DFT results

| Formula | Space group | System | experiment | Theory | Remark | Result |
|---|---|---|---|---|---|---|
| SnTaSr2O6 | P4/mmm, tetragonal | at 5 gigapascals | - | LDA | - | density of states within about 0.2 eV of the Fermi level 0.392 states/eV per atom |
| PtIr3 | Cmmm, orthorhombic | +0.8% [100] uniaxial strain | - | GGA-PBE | - | density of states within about 0.2 eV of the Fermi level 1.282 states/eV per atom; energy relative to the unstrained cell 1.353 meV/atom; uniaxial stress, positive in tension 3.430 GPa |
| PdTiSi2 | Pmc2_1, orthorhombic | -2.4% [001] uniaxial strain | - | GGA-PBEsol | - | density of states within about 0.2 eV of the Fermi level 0.417 states/eV per atom; energy relative to the unstrained cell 2.561 meV/atom; uniaxial stress, positive in tension -2.444 GPa |
| ordered W0.5Mo0.5C | Pmm2, orthorhombic | ε = +1.6% along [010], all other strain components zero | - | r²SCAN | - | density of states within about 0.2 eV of the Fermi level 0.173 states/eV per atom; mean Fermi velocity 4.897 10⁵ m/s; energy relative to the unstrained cell 5.435 meV/atom; uniaxial stress, positive in tension 10.35 GPa |
| InBP2 | P-4m2, tetragonal | - | - | optB86b-vdW | - | density of states within about 0.2 eV of the Fermi level 0.054 states/eV per atom |
| Ga2W3Hf3 | R32, rhombohedral | - | - | LAK | - | density of states within about 0.2 eV of the Fermi level 0.885 states/eV per atom |
| CdGePCl | P3m1, trigonal | - | - | rev-vdW-DF2 | - | density of states within about 0.2 eV of the Fermi level 0.249 states/eV per atom |
| Sr2TiRuO6 | P4/mmm | +2.4% biaxial strain in the (001) plane | - | GGA-PBEsol | - | density of states within about 0.2 eV of the Fermi level 0.413 states/eV per atom; energy relative to the unstrained cell 15.40 meV/atom; mean in-plane stress, positive in tension 8.595 GPa |
| ordered Hf0.6Zr0.4N | Immm, orthorhombic | - | - | GGA-PBEsol | - | density of states within about 0.2 eV of the Fermi level 0.288 states/eV per atom |
| Al2Li3Sb2 | C2/m, monoclinic | - | - | GGA-PBEsol | - | density of states within about 0.2 eV of the Fermi level 0.266 states/eV per atom |
| NbReTe4 | P3m1, trigonal | at 6 gigapascals | - | LDA | - | density of states within about 0.2 eV of the Fermi level 0.566 states/eV per atom |
| B2 RuNb | Pm-3m, cubic | - | - | SCAN | - | density of states within about 0.2 eV of the Fermi level 1.395 states/eV per atom; mean Fermi velocity 3.385 10⁵ m/s |
| MoNbN2 | P-6m2, hexagonal | - | - | PW91 | - | density of states within about 0.2 eV of the Fermi level 0.450 states/eV per atom; mean Fermi velocity 3.972 10⁵ m/s |
| HfCdCu2O4 | P-3m1, trigonal | - | - | GGA-PBEsol | - | density of states within about 0.2 eV of the Fermi level 0.450 states/eV per atom; largest spin moment on one atom 0.002 μB |
| Ba2GaPO6 | Pmm2 | on the lattice of Ba2GaVO6 | - | GGA-PBE | doubtful | density of states within about 0.2 eV of the Fermi level 0.044 states/eV per atom |
| Co3Ta3Ge2Si | P-6, hexagonal | - | - | LDA | - | density of states within about 0.2 eV of the Fermi level 0.789 states/eV per atom |
| TiPbTe3 | R3m, rhombohedral | - | - | LDA | - | density of states within about 0.2 eV of the Fermi level 0.487 states/eV per atom |
| TiVCSi | R3m | - | - | GGA-PBEsol | - | density of states within about 0.2 eV of the Fermi level 0.794 states/eV per atom; mean Fermi velocity 2.835 10⁵ m/s |
| Hf6CN3 | Pm, monoclinic | - | - | RPBE | - | density of states within about 0.2 eV of the Fermi level 0.459 states/eV per atom |
| SnTl2Ca | P4/mmm, tetragonal | - | - | r²SCAN | - | density of states within about 0.2 eV of the Fermi level 0.497 states/eV per atom |
| TaZrB2 | P4/mmm, tetragonal | - | - | r²SCAN+rVV10 | - | density of states within about 0.2 eV of the Fermi level 0.303 states/eV per atom; mean Fermi velocity 8.143 10⁵ m/s |
| Ni3PtGe4 | R3, rhombohedral | - | - | GGA-PBE | - | density of states within about 0.2 eV of the Fermi level 0.399 states/eV per atom |
| 2H-NbSe2 | P6_3/mmc, hexagonal | - | - | GGA-PBEsol | - | density of states within about 0.2 eV of the Fermi level 0.893 states/eV per atom |
| SiHfCN | Cm | - | - | rev-vdW-DF2 | doubtful | density of states within about 0.2 eV of the Fermi level 0.118 states/eV per atom |
| fcc Ca | Fm-3m | - | - | GGA-PBEsol | - | density of states within about 0.2 eV of the Fermi level 1.290 states/eV per atom; mean Fermi velocity 3.647 10⁵ m/s; Drude plasma energy (mean over directions) 4.075 eV; resistivity times mean free path, ρλ (mean over directions) 11.93 10⁻¹⁶ Ω m² |
| AuLi | Pm-3m, cubic | keeping the LiHg lattice | - | GGA-PBEsol | - | density of states within about 0.2 eV of the Fermi level 0.221 states/eV per atom |
| Ge9C | Cm, monoclinic | - | - | r²SCAN | - | density of states within about 0.2 eV of the Fermi level 0.053 states/eV per atom |
| CaF2-type CoSi2 | - | at 15 gigapascals | - | LDA (VWN) | - | density of states within about 0.2 eV of the Fermi level 0.314 states/eV per atom; mean Fermi velocity 7.929 10⁵ m/s |
| CuSe | P4/nmm | +2.4% biaxial strain in the (001) plane | - | PBE+D3(BJ) | - | density of states within about 0.2 eV of the Fermi level 0.730 states/eV per atom; energy relative to the unstrained cell 5.305 meV/atom; mean in-plane stress, positive in tension 1.952 GPa |
| rocksalt FeO | - | (111)-plane biaxial strain: +2.4% | FeO (Fm-3m): ordered moment 4.03 μB (for Fe, for the composition Fe₀.₉₉O, at 8 K, by neutron diffraction, on a powder) | LDA | - | density of states within about 0.2 eV of the Fermi level 0.601 states/eV per atom; mean Fermi velocity 3.150 10⁵ m/s; spin polarisation near the Fermi level -98.00 %; largest spin moment on one atom 3.679 μB; energy relative to the unstrained cell 6.267 meV/atom; mean in-plane stress, positive in tension 4.499 GPa |
| ordered PtSn0.5Si0.5 | Pmn2_1, orthorhombic | - | - | GGA-PBE | - | density of states within about 0.2 eV of the Fermi level 0.283 states/eV per atom |
| ordered NiSi0.25Ge0.75 | Pm, monoclinic | -2.4% biaxial strain parallel to (100), zero out-of-plane strain | - | GGA-PBE | - | density of states within about 0.2 eV of the Fermi level 0.273 states/eV per atom |